crystal & space group & experiment & theory & remark & net moment [μB per atom] \\
\hline
NbNF & P4/mmm, No. 123 & - & r2SCAN & - & 0.00 \\
Ru$_2$Ir & Cmcm, No. 63 & - & PBEsol & - & 0.00 \\
SiAs$_5$ & P2/m, No. 10 & - & r2SCAN+rVV10 & - & 0.00 \\
Mg3B4H2 & P-3m1 & - & vdW-DF3-opt2 & - & 0.00 \\
AgS & F$\bar{4}$3m, No. 216 & - & r2SCAN & - & 0.00 \\
Cr3CN2 & P-6m2 & - & r2SCAN & the magnetic order is undecided & 0.22 \\
CsBi & P2$_1$2$_1$2$_1$, No. 19 & - & r2SCAN+rVV10 & - & 0.00 \\
BaPt & Fm$\bar{3}$m, No. 225 & - & r2SCANh & - & 0.00 \\
MnPo & P6$_3$/mmc, No. 194 & - & r2SCAN & - & 0.00 \\
AgIn$_6$Se$_7$ & R$\bar{3}$, No. 148 & - & PBEsol & - & 0.00 \\
ScIn2S4 & P1 & - & r2SCAN+rVV10 & - & 0.00 \\
RbKLiFeF$_6$ & F$\bar{4}$3m, No. 216 & - & r2SCAN & - & 0.00 \\
Tl3InTe4 & I-42m & - & r2SCAN+rVV10 & - & 0.00 \\
Zn$_2$SnS$_4$ & I$\bar{4}$, No. 82 & - & r2SCANh & - & 0.00 \\
CdAlGe$_3$Si$_3$AsS & Cm, No. 8 & - & r2SCAN & - & 0.00 \\
Si$_2$C & P2$_1$, No. 4 & - & r2SCAN & - & 0.00 \\
ordered Sr$_2$AlTa$_{0.5}$Nb$_{0.5}$O$_6$ & P4/mmm, No. 123 & - & HSE06 & - & 0.00 \\
NaBaMgGeN3 & C2/m & - & r2SCAN & - & 0.00 \\
Fe$_2$Pt$_3$Sn & Cmmm, No. 65 & - & r2SCAN & - & 1.13 \\
AgCuMgGeTe$_4$ & I$\bar{4}$, No. 82 & - & r2SCAN+rVV10 & - & 0.00 \\
Ti$_3$Bi & Pm$\bar{3}$n, No. 223 & - & r2SCAN & - & 0.66 \\
Cs$_2$Cd$_3$Te$_4$ & P2/c, No. 13 & - & r2SCAN+rVV10 & - & 0.00 \\
Ac$_4$Cd$_5$In$_3$ & P3m1, No. 156 & - & r2SCAN+rVV10 & - & 0.00 \\
hexagonal HoCo3B2 (holmium cobalt boride) & No. 191 & saturation moment per atom 1.627 μB (magnetization at 4.2 K up to 7 T) & r2SCAN & 4f moments left out & 0.00 \\